Calculated properties

In the lab, SiZrO4 (phase not stated) at ambient pressure shows a band gap of 6.5 eV. At the PBE0@PBE level, SiZrO₄ [Cmmm, No. 65] (at 3 GPa) shows a computed band gap of 4.22 eV.
At the PBE0@PBE level, In₂AlP₂As [I4̄m2, No. 119] shows a computed band gap of 2.23 eV.
According to PBEsol0, monoclinic Rb₂MoO₄ (+2.25% uniaxial strain along [100]) has a computed band gap of 6.66 eV.
According to PBE0@PBE, GaAl2BN4 [Cm] has a computed band gap of 4.99 eV.
At the PBEsol level, LaCu2InO4 [C2/m] (+1% biaxial strain in the (001) plane) shows a computed band gap of 0.95 eV.
At the PBE level, CoAl₃ [P4/mmm, No. 123] shows a computed band gap of 0.00 eV.
According to PBEsol+SOC, SnSi₃ [R3̄m, No. 166] (on the lattice of GeSi3) has a computed band gap of 0.00 eV.
At the LDA level, HfSSe [P3m1, No. 156] shows a computed band gap of 0.42 eV.
In the lab, Al0.25Ga0.75N (alloy, amorphous) shows an optical gap of 4.1 eV (film, from transmission cutoff near 300 nm, UV-visible transmission). At the PBE0@PBE level, AlGa₃N₄ [Cm, No. 8] (+1.5% shear strain between [001] and [010]) shows a computed band gap of 4.55 eV.
According to PBEsol, GaAlN₂ [P3m1, No. 156] (+3.6% biaxial strain in the (0001) plane, other dimensions held) has a computed band gap of 1.96 eV.
According to LDA (VWN), Hg₂ClI [I4mm, No. 107] (+3% uniaxial strain along [110]) has a computed band gap of 1.70 eV.
According to vdW-DF-cx, WSnS4 [P-6m2] has a computed band gap of 0.00 eV.
Experiment gives HfTiO4 (orthorhombic, Pbcn) an optical gap of 3.42 eV (film, annealed, indirect allowed transition, XPS Hf:Ti 0.38:0.62, optical absorption). At the GW (G0W0@PBE) level, HfTiO₄ [P4̄m2, No. 115] shows a computed band gap of 3.95 eV.
At the PBE+U level, HfTi₃O₈ [Cmmm, No. 65] shows a computed band gap of 2.22 eV.
According to PBEsol, Hf2WMoSi8 [Cmm2] has a computed band gap of 0.00 eV.
At the LDA level, InGa₂AlSb₄ [Cm, No. 8] (remark: doubtful: the gap is so narrow that the bands may be crossed or inverted) shows a computed band gap of 0.10 eV.
Experimentally, Zn3P2 (P42/nmc) has a band gap of 1.5 eV. According to HSE06@PBE, alpha-Zn3P2 [P42/nmc] has a computed band gap of 1.03 eV.
At the PBE level, FeAl₂F₉ [P3̄m1, No. 164] shows a computed band gap of 1.94 eV.
At the SCAN level, ZrTaTi₂Ge₂Si₆ [C2, No. 5] shows a computed band gap of 0.00 eV.
Experimentally, WSSe (P3m1) has an optical gap of 1.89 eV (film, 1 layer, 4 K, reflectance contrast and photoluminescence). At the PBE+D3(BJ) level, 2H-WSSe (+1.5% shear strain between [1-100] and [11-20]) shows a computed band gap of 0.81 eV.
According to r²SCAN+SOC, HfZrMo₄N₆ [P312, No. 149] (-0.5% biaxial strain in the (0001) plane) has a computed band gap of 0.00 eV.
When unstrained ZnTe (cubic, F-43m) is measured, the band gap is 2.2 eV (298 K). At the GW (G0W0@PBEsol) level, ZnTe [F-43m] (+2% biaxial strain in the (001) plane) shows a computed band gap of 2.02 eV.
According to PBEsol, SrMgCl₄ [P4/mmm, No. 123] has a computed band gap of 3.01 eV.
At the HSE06@PBE level, SnZnHgTe₃ [Imm2, No. 44] shows a computed band gap of 0.57 eV.
According to LDA, YAlO₃ [Imma, No. 74] has a computed band gap of 4.27 eV.
According to LAK, YRe2SiC [Cmcm] has a computed band gap of 0.00 eV.
Experimentally, GaP (P63mc) has a band gap of 2.19 eV (nanostructure, film, 10 K, photoluminescence excitation). According to PBE0@PBE, wurtzite GaP [P6₃mc, No. 186] (+0.8% biaxial strain in the (10-10) plane) has a computed band gap of 2.68 eV.
According to PBE0, Pb₂SnTiO₆ [P4/mmm, No. 123] has a computed band gap of 3.78 eV.
According to PBE+D4, InGa₃Se₂S₂ [P3m1, No. 156] (at 4 GPa) has a computed band gap of 1.02 eV.
According to LAK, CuZn₂ScS₄ [I4̄2m, No. 121] has a computed band gap of 1.93 eV.
According to PBE, a 2D sheet of CoBr₂ (remark: doubtful: so small a gap may close between the k-points) has a computed band gap of 0.09 eV.
According to vdW-DF-cx, CsSrF3 [R-3c] has a computed band gap of 6.60 eV.